C10H11NTe (space group P-1), at 2 GPa | rVV10 (remark: doubtful: the cell isn't fully relaxed) | average volume per atom 9.3 Å³ per atom; vs experiment: C10H11NTe (P-1) at ambient pressure: volume = 11.24 Å³/atom (294 K, diffraction)
rhombohedral CIN (space group R3m), at 1 gigapascals | r²SCAN+D3(BJ) | average volume per atom 23.3 Å³ per atom
monoclinic NiWSe$_{4}$ (space group P2/c), uniaxial strain ε = -0.75% along [100] | SevenNet-l3i5 (machine-learned potential) | average volume per atom 19.2 Å³ per atom
PtCuAl (space group Imma), at 10 GPa | EAM (force field) (remark: doubtful: it relaxed to a cell whose proportions differ from the given one's by over 8%) | average volume per atom 12.9 Å³ per atom
Ag2InSbSe4 (space group Fmmm) | DFT (PBEsol) | average volume per atom 22.3 Å³ per atom
orthorhombic CaCu$_{3}$PdZn$_{2}$ (space group Fmm2), under biaxial strain of +1.6% in the (001) plane | DFT (r2SCAN) | average volume per atom 15.4 Å³ per atom
Ba3SrMg2Si4O14 (space group Cm), +1% uniaxial strain along [010] | rigid-ion Morse (force field) | average volume per atom 15.5 Å³ per atom
C11H17NS3 (space group P1) | r²SCAN+D4 | average volume per atom 9.9 Å³ per atom
Cd6LaSc (space group P4/mmm) | PET-OMAD-S (machine-learned potential) | average volume per atom 22.5 Å³ per atom
hexagonal Sb$_{2}$Te, uniaxial strain ε = +1.5% along [11$\bar{2}$0] | rVV10 | average volume per atom 34.0 Å³ per atom
Ba3SrFe2Se9 (space group P3m1), at 6 GPa | DFT (PBEsol) (remark: not the ground state) | average volume per atom 23.2 Å³ per atom
trigonal SiO$_{2}$ (space group P$\bar{3}$m1) | r²SCAN+D3(BJ) | average volume per atom 9.3 Å³ per atom; vs experiment: SiO2 (P3221): volume = 12.55 Å³/atom (diffraction)
Pb3SeTe2 (space group P-3m1) | PET-OMat-S (machine-learned potential) | average volume per atom 33.5 Å³ per atom
cubic Cr$_{7}$Ge (space group Pm$\bar{3}$) | r²SCAN+rVV10 | average volume per atom 11.5 Å³ per atom
tetragonal V$_{5}$Al$_{4}$ (space group I4/mmm), under biaxial strain of +0.5% in the (110) plane | MACE-MPA-0 (machine-learned potential) | average volume per atom 14.2 Å³ per atom
tetragonal La$_{2}$Pd$_{3}$CuSi$_{4}$ (space group P$\bar{4}$m2) | PET-OMAD-S (machine-learned potential) | average volume per atom 17.6 Å³ per atom
SnCu3O4 (space group Pmm2) | MACE-MPA-0 (machine-learned potential) | average volume per atom 13.0 Å³ per atom
monoclinic Y$_{6}$As$_{2}$SbBi$_{3}$ (space group C2/m), uniaxial strain ε = -1.5% along [100] | PET-MAD-S 1.6 (machine-learned potential) | average volume per atom 28.5 Å³ per atom
rhombohedral Sr$_{3}$Ir$_{7}$Cu$_{2}$ (space group R$\bar{3}$m), at 2.5 gigapascals | hybrid DFT (HSE06) | average volume per atom 17.5 Å³ per atom
Ge3Bi2Te6 (space group R3m), -0.75% uniaxial strain along [11-20] | rVV10 | average volume per atom 32.3 Å³ per atom; vs experiment: unstrained Ge3Bi2Te6 (R3m): volume = 28.37 Å³/atom (diffraction)
orthorhombic Li$_{2}$HgSiS$_{2}$Se$_{2}$ (space group Ama2) | DFT (PBEsol) | average volume per atom 22.3 Å³ per atom
monoclinic Y$_{2}$Ag$_{2}$HfZrS$_{8}$ (space group C2/m) | hybrid DFT (HSE06) | average volume per atom 23.6 Å³ per atom
A15 V$_{3}$Ga | MACE-MPA-0 (machine-learned potential) | average volume per atom 13.7 Å³ per atom
Mn2IrCo2AuAl2 (space group Imma) | SevenNet-l3i5 (machine-learned potential) (remark: doubtful: it relaxed to a cell whose proportions differ from the given one's by over 8%) | average volume per atom 13.6 Å³ per atom